When CdSb$_2$ in I4$_1$22, tetragonal is calculated with r²SCAN+rVV10, the rms displacement along one axis at 298 K (Cd) is 0.160 Å and the rms displacement along one axis at 298 K (Sb) is 0.119 Å.
When YPdF$_5$ in P-1, triclinic is calculated with r2SCAN, the electron Frohlich coupling is 8.92 and the mean longitudinal polar phonon is 41 meV.
When KGdTe$_4$ in P4/nbm, tetragonal (calculated at 300 K) is calculated with r²SCAN+rVV10, the lattice thermal conductivity (a) is 1.9 W/(m K), the lattice thermal conductivity (b) is 1.9 W/(m K) and the lattice thermal conductivity (c) is 0.61 W/(m K).
When Sm2CoMnO6 in P21/c is calculated with r²SCAN+U, the nearest neighbours (Mn–O) is 1.91 Å, the nearest neighbours (Co–O) is 2.04 Å and the nearest neighbours (Sm–O) is 2.32 Å.
We ran r²SCAN + spin-orbit coupling on Ba3(PSe4)(PO4) in P-1 and found that its undoped carriers of each sign (900 K) is 2.2e+15 per cm³.
As measured, Sr2SnO4 (I4/mmm) has a bulk modulus of 122 GPa (powder, synchrotron XRD in a diamond anvil cell). We ran r2SCAN on Sr$_2$SnO$_4$ in P4$_2$/ncm, tetragonal and found that its highest mode slope is 11.1 cm-1/GPa, its highest mode Gruneisen parameter is 1.78, its least Gruneisen parameter of modes from 50 cm-1 is -0.8 and its bulk modulus is 122 GPa.
We ran HSE06 + spin-orbit coupling on valence-band holes in NaLiY$_2$F$_8$ in Cmcm, orthorhombic and found that its Seebeck coefficient at 600 K (doping 1e+18 per cm³) is 814 μV/K, its Seebeck coefficient at 600 K (doping 1e+19 per cm³) is 615 μV/K, its Seebeck coefficient at 600 K (doping 1e+20 per cm³) is 418 μV/K and its Seebeck coefficient at 600 K (doping 1e+21 per cm³) is 226 μV/K.
We ran r2SCAN on arsenopyrite-type FeAsSe and found that its strongest infrared line is 290 cm-1, its strongest infrared line's intensity is 820 km/mol, its total infrared intensity is 2404 km/mol and its highest polar longitudinal frequency is 374 cm-1.
When valence-band holes in Sr$_5$SeS$_4$ in C2/m, monoclinic is calculated with r²SCAN + spin-orbit coupling, the Seebeck coefficient at 900 K (doping 1e+18 per cm³) is 699 μV/K, the Seebeck coefficient at 900 K (doping 1e+19 per cm³) is 501 μV/K, the Seebeck coefficient at 900 K (doping 1e+20 per cm³) is 308 μV/K and the Seebeck coefficient at 900 K (doping 1e+21 per cm³) is 140 μV/K.
When VSe$_3$ in P2$_1$/m, monoclinic is calculated with r²SCAN+rVV10, the mean on site force constant (V) is 179 N/m and the mean on site force constant (Se) is 129 N/m.
When NiSnTeO$_6$ in P-31c, trigonal (calculated at 600 K) is calculated with r²SCAN+U, the frequency below which heat is carried (50%) is 80 cm-1 and the frequency below which heat is carried (90%) is 193 cm-1.
We ran r2SCAN on Ti$_3$N in P6$_3$22, hexagonal and found that its resistivity at 300 K (a) is 150 μΩ cm and its resistivity at 300 K (c) is 46 μΩ cm.